[MS0] Re3Se2Te4 [P3m1]: average DOS within approximately ±0.2 eV of the Fermi level = 0.886 states/eV per atom
[r²SCAN] In4Ag3Ni5 [No. 156]: average volume per atom = 15 Å3/atom
[PBEsol] Y2Co3RuGe4 [P-4m2] (remark: doubtful): average DOS within approximately ±0.2 eV of the Fermi level = 0.577 states/eV per atom
[r²SCAN] Ni2LaGe [No. 63], under biaxial strain of -1.6% in the (001) plane: first-shell Ge bond distance (max.) = 2.431 Å, lattice strain Δd/d_0 of the (001) planes = 1.794 %
[r²SCAN] MgGeZnSe3 [No. 156], in the MgSnZnSe3 lattice (remark: doubtful): mean nearest-neighbor separation = 2.779 Å
[SCAN+rVV10] zinc diarsenide (ZnAs2) [No. 164]: average DOS within approximately ±0.2 eV of the Fermi level = 0.335 states/eV per atom, avg. Fermi velocity v_F = 9.708 10⁵ m/s
[rSCAN] BiInSe2 [No. 160], under uniaxial strain of +1% in the [1-100] direction: orientationally averaged effective hole mass (harmonic average) = 0.242 m_e
[BEEF-vdW] NiPb4 [P3121]: average DOS within approximately ±0.4 eV of the Fermi level = 0.531 states/eV per atom
[r²SCAN] Al7Co2Mn2 [No. 12], under biaxial strain of -2% in the (001) plane: average DOS within approximately ±0.4 eV of the Fermi level = 0.377 states/eV per atom, spin polarization ratio near the Fermi energy = -16.84 %, maximum spin magnetic moment on a single atom = 2.546 μB, elastic strain energy = 9.923 meV atom⁻¹, average of the two in-plane principal stresses (tension taken as positive) = -5.924 GPa
[PBEsol] Sn2Ge3Se5 [No. 71]: heat of formation = -0.3 eV/atom
[PBEsol] Nb4W3Mo2 [P-3m1]: heat of formation = -0.1 eV/atom
[HSEsol] WS2 [P-6m2], at 1.5 GPa: calculated lowest direct bandgap = 2.448 eV, orientationally averaged effective hole mass (harmonic average) = 0.754 m_e [experimental value: WS2 (P63/mmc) at ambient pressure: smallest direct gap 1.98 eV (300 K, A exciton transition energy, exciton binding not added); WS2 (single layer, P63/mmc): hole mass 0.4 m_e (monolayer, film, 110 K, ARPES)]
[LDA] MoPtTe4 [No. 12]: average DOS within approximately ±0.2 eV of the Fermi level = 0.509 states/eV per atom
[r2SCAN+rVV10] VZrS3Se [No. 6], under uniaxial strain of +0.75% in the [010] direction: average DOS within approximately ±0.2 eV of the Fermi level = 0.324 states/eV per atom, spin polarization ratio near the Fermi energy = 80.19 %, maximum spin magnetic moment on a single atom = 1.319 μB
[HSE06] strontium tin oxide (SrSnO3) [No. 74], at p = 2.5 GPa: length of lattice vector a = 5.687 Å, b-axis lattice constant = 8.007 Å, unit-cell parameter c = 5.733 Å, ρ = 6.470 g/cc, mean nearest-neighbor separation = 2.133 Å, distance from oxygen to the closest atom in its first coordination shell = 2.045 Å [experimental value: SrSnO3 (orthorhombic, Pnma) at ambient pressure: density 6.56 g/cm³ (powder, X-ray density)]
[PBEsol] NbAlLu2O7 [No. 8]: compression modulus = 127 GPa
[PET-OMat-S (machine-learned potential)] Au2U [No. 65]: average volume per atom = 21 Å3/atom [experimental value: Au2U (P-3m1): volume 20.30 Å³/atom (diffraction)]
[r²SCAN] In2Ru8Sc5Hf [No. 10]: calculated energy band gap = 0.0 eV
[PBEsol] AlGa2P2As [No. 25]: orientationally averaged effective hole mass (harmonic average) = 0.221 m_e
[PBEsol+DMFT] PdMnLa4N4 [No. 65]: maximum long-time d-shell magnetic moment in the paramagnetic phase = 4.060 μB, maximum short-time (τ = 0) d-shell moment = 4.169 μB
[r2SCAN+rVV10] GaMoNb4 [No. 124], in the Hf4MoGa lattice: average DOS within approximately ±0.4 eV of the Fermi level = 1.115 states/eV per atom
[evGW0@r2SCAN] ZnHg2Cd2Se3S2 [No. 8], under biaxial strain of +1% in the (100) plane: calculated lowest direct bandgap = 0.859 eV
[r²SCAN] Mo3Te4 [No. 148], under uniaxial strain of -2% in the [0001] direction: average volume per atom = 26 Å3/atom [experimental value: unstrained Mo3Te4 (R-3): volume 24.94 Å³/atom (293 K, diffraction)]
[r²SCAN] Ru2La3Ge3 [No. 12], under biaxial strain of -1% in the (010) plane: first-shell Ge bond distance (max.) = 3.698 Å, lattice strain Δd/d_0 of the (010) planes = 0.412 %